Li2W2O7 [Imm2] | DFT-PBE | average volume per atom: 35 Å³/atom [lab value: Li2W2O7 (P-1): volume = 12.26 Å³/atom (diffraction)]
FeGa₆Lu₂ [Fm3̄m, No. 225] | DFT-PBE | average volume per atom: 18 Å³/atom
Ga₂GeSe [I4̄2d, No. 122] | DFT-r2SCAN | average volume per atom: 24 Å³/atom
La2Y4O9 [C2/m] | DFT-PBE | average volume per atom: 15 Å³/atom